GGA-PBE run on WO3 (Im-3), [001]–[110] shear strain: +1.8% (remark: doubtful) finished: electron band mass = 0.24 m_0; vs observed: unstrained WO3 (P21/c): electron mass 0.9 m_e (298 K, approximate value)
GGA-PBEsol run on La2CaS4 (I-42d) finished: electron band mass = 0.54 m_0
vdW-DF-cx run on MgPbBr2I2 (Pmm2) finished: electron band mass = 0.98 m_0
LDA run on BiSb3S6, sheet finished: electron band mass = 0.46 m_0
PBE+D3(BJ) run on SiO2 (Pna21), +2.4% [001] uniaxial strain finished: electron band mass = 0.54 m_0; vs observed: SiO2 (amorphous): electron mass 0.5 m_e (film, tunnelling effective mass, thermally grown thin oxide, Fowler-Nordheim tunnelling)
LDA run on defect chalcopyrite Ga2CdSe4, -3% equibiaxial strain in (001) finished: electron band mass = 0.12 m_0; vs observed: unstrained Ga2CdSe4 (I-4): electron mass 0.14 m_e (single crystal, 13 K, analysis of measured exciton spectra)
r²SCAN run on Ga4Br7 (R-3m), +0.75% equibiaxial strain in (0001) finished: electron band mass = 0.60 m_0
optB88-vdW run on LaCN2Cl (P21/m), +1.5% biaxial strain in the (001) plane (remark: doubtful) finished: electron band mass = 2.72 m_0
TPSS run on HfP2S6 (Fdd2), -0.5% equibiaxial strain in (001) (remark: doubtful) finished: electron band mass = 1.87 m_0
r²SCAN run on CsI (Fm-3m), -1.5% equibiaxial strain in (001) finished: electron band mass = 0.35 m_0; vs observed: unstrained CsI (CsCl type, Pm-3m): electron mass 0.96 m_e (polaron mass)
GGA-PBEsol run on SnAl2SrO6 (R32) finished: electron band mass = 0.26 m_0
GGA-PBEsol run on TiSiC2 (P3m1) (remark: doubtful) finished: electron band mass = 1.05 m_0
rev-vdW-DF2 run on Ga3PAs2 (Cm), -1.2% [001] uniaxial strain finished: electron band mass = 0.03 m_0
r²SCAN run on SnNa4S4 (P-421c), +2% [110] uniaxial strain finished: electron band mass = 0.36 m_0
GGA-PBEsol run on Sn2ThO6 (P-31m) finished: electron band mass = 0.45 m_0
r²SCAN run on RbNbS3 (Amm2) (remark: doubtful: the gap is so narrow that the bands may be inverted) finished: electron band mass = 0.35 m_0
GGA-PBEsol run on GeSi4C5 (I-4), using the SnSi4C5 cell parameters (remark: doubtful) finished: electron band mass = 0.31 m_0
r²SCAN run on NbLaPb2O6 (Pmm2) finished: electron band mass = 0.41 m_0
BLYP run on GaB3N3As (Cm) finished: electron band mass = 0.83 m_0
GGA-PBEsol run on CSi7 (I-42m) (remark: doubtful: the gap is so narrow that the bands may be inverted) finished: electron band mass = 0.28 m_0
GGA-PBE run on CdZnSn2O6 (R3), +2.4% shear strain between [0001] and [11-20] finished: electron band mass = 0.16 m_0
TASK run on Ga4PAs3 (I-42m), -4.5% biaxial strain in the (001) plane, other dimensions held finished: electron band mass = 0.42 m_0; vs observed: GaP0.25As0.75 (alloy, F-43m): electron mass 0.15 m_e (5.7e+18 carriers per cm³, 300 K, n-type, reflectivity and Faraday rotation)
GGA-PBEsol run on Pb3ZrTi2O9 (P4/mmm) finished: electron band mass = 0.72 m_0
r²SCAN run on SnTi2Ba3O9 (Cmmm) (remark: doubtful) finished: electron band mass = 2.18 m_0